According to SevenNet-0 (machine-learned potential), hexagonal TiGe (space group P63/mmc, #194) has an average volume per atom of 17.8 Å3/atom.
At the GGA-PBEsol level, cubic Ba2ScSbO6 (space group Fm-3m, #225) (biaxially strained by +2.25% in the (001) plane, cell otherwise fixed) shows a lowest optical phonon frequency at Γ (imaginary shown as negative) of 91.00 cm-1, a mean high-frequency relative permittivity of 4.646, a directionally averaged long-wavelength refractive index of 2.155 and a birefringence (ne − no) of 0.006.
At the GGA-PBEsol level, rhombohedral GaAlB3N5 (space group R3m, #160) ((0001) in-plane biaxial strain of +0.75%) shows a theoretical electronic band gap of 2.43 eV.
According to vdW-DF, cubic Pt2CuAs (space group Fm-3m, #225) has a theoretical electronic band gap of 0.00 eV.
At the MACE-MPA-0 (machine-learned potential) level, tetragonal Mg3Y2La (space group P4/mmm, #123) shows a ΔEf of -0.11 eV per atom.
According to PBEsol on HSE06 bands+SOC, cubic BaSrAuSb (space group F-43m, #216) has an isotropic average of the electron mobility at T = 300 K of 355.7 cm2/V·s and a directionally averaged hole mobility at 300 K of 161.3 cm2/V·s.
At the GW (G₀W₀@LDA) level, Rb2SrSnS4 (space group I-42m) (on the lattice of K2SrSnS4) shows a theoretical minimum direct energy gap of 3.810 eV.
At the PET-OMat-S (machine-learned potential) level, RbNaIn2Si2 (space group P4mm) shows a Voigt–Reuss–Hill shear modulus of 9.72 GPa, a VRH-averaged elastic modulus E of 25.37 GPa, a second-order elastic constant C11 of 48.73 GPa, a second-order elastic constant C12 of 21.41 GPa, a second-order elastic constant C13 of 12.45 GPa and a second-order elastic constant C33 of 23.12 GPa.
According to r²SCAN, triclinic Ag2AlBTe3Se (space group P1, #1) has an incompressibility of 55 GPa.
At the HSE03 level, Ga3In2N4Sb (space group Cm) shows a mean density of states in a window of roughly ±0.2 eV centred on EF of 0.083 states/eV per atom.
According to GGA-PBEsol, Rh2PtCu3 (space group Amm2) has a lowest optical phonon frequency at Γ (imaginary shown as negative) of 118.0 cm-1.
According to PET-OMat-S (machine-learned potential), Nb3AlC (space group Pm-3m) has a ΔEf of -0.20 eV per atom.
At the optPBE-vdW level, cubic Tl2SBr6 (space group Fm-3m, #225) shows a ΔEf of -0.68 eV per atom.
At the PET-OMAD-S (machine-learned potential) level, tetragonal CdIn2SiAs4 (space group I-42m, #121) shows an average volume per atom of 26.0 Å3/atom.
At the LC-ωPBE level, triclinic BeZnSi2SbP3 (space group P1, #1) shows an average volume per atom of 18.9 Å3/atom.
At the r2SCAN+SOC level, monoclinic TiGe3Te8 (space group P2, #3) (remark: doubtful: it includes the strain energy of another functional's geometry) shows a ΔEf of -0.08 eV per atom.
At the r²SCAN level, monoclinic Fe2CoNi3 (space group P2/m, #10) (same cell size and shape as Fe2CoPt3) shows an average nearest-neighbor distance ⟨dNN⟩ of 2.670 Å and a ⟨dNN⟩ (Ni site, 12-fold coordination) of 2.690 Å.
According to GGA-PBEsol, trigonal InGa5P6 (space group P31m, #157) (remark: doubtful) has a static dielectric constant κ of 12.6.
At the r²SCAN level, AgCaScF6 (space group P3) shows a theoretical minimum direct energy gap of 4.352 eV.
At the SevenNet-0 (machine-learned potential) level, Li3PSe3S (space group Cm) shows a ΔEf of -0.80 eV per atom.
According to B3PW91, rhombohedral ordered In0.5Al0.5N (space group R3m, #160) ((10-10) in-plane biaxial strain of -1.5%) has a theoretical electronic band gap of 2.35 eV. In the lab, In0.5Al0.5N (alloy, wurtzite, P63mc) shows an optical gap of 2.56 eV (film, sputtered on sapphire, degenerate n-type 10^20-10^21 cm-3, Burstein-Moss shifted).
At the GGA-PBEsol level, SrPdO3 (space group C2/m) (remark: doubtful) shows an electron effective mass of 1.33 mₑ.
At the PET-MAD-S 1.6 (machine-learned potential) level, tetragonal YHfNb2Ge2 (space group P4mm, #99) shows a ΔEf of -0.66 eV per atom.
At the r²SCAN level, tetragonal RuWO5 (space group I4mm, #107) (remark: doubtful; without LO-TO splitting) shows an ω_max(Γ) of 986 cm-1.
At the LDA level, CoAsS (space group Pmn21) (remark: without LO-TO splitting) shows an ω_max(Γ) of 419 cm-1.
According to DSH, zinc-blende beryllium sulphide ((110) in-plane biaxial strain of +1%) has a theoretical electronic band gap of 4.59 eV. Experiment gives unstrained BeS (F-43m) a band gap of 5.5 eV.
According to MACE-MPA-0 (machine-learned potential), tetragonal MoFe4 (space group I4/m, #87) has a lowest optical phonon frequency at Γ (imaginary shown as negative) of 150.9 cm-1.
At the r2SCAN-L level, monoclinic Cu2ZrTe3 (space group C2/m, #12) (P = 8 GPa) shows a mean density of states in a window of roughly ±0.4 eV centred on EF of 0.139 states/eV per atom.
According to evGW@r2SCAN, monoclinic ZrSe2I2 (space group C2/m, #12) (biaxially strained by +2% in the (001) plane, cell otherwise fixed) has a theoretical minimum direct energy gap of 2.688 eV.
At the PBEsol on HSE06 bands+SOC level, wurtzite beryllium telluride ((0001) in-plane biaxial strain of +1.2%) shows a μh,⊥ (⊥ to strained plane, T = 300 K) of 329.2 cm2/V·s. As measured, unstrained BeTe (zincblende, F-43m) has a hole mobility of 20 cm²/(V s) (298 K).
According to HSE06, cadmium telluride (-0.8% [110] uniaxial strain) has an average volume per atom of 35.2 Å3/atom. Experiment gives unstrained CdTe (F-43m) a volume of 34.01 Å³/atom (diffraction).
According to r²SCAN, B20 manganese monogermanide (P = 10 GPa) has a lowest optical phonon frequency at Γ (imaginary shown as negative) of 136.9 cm-1.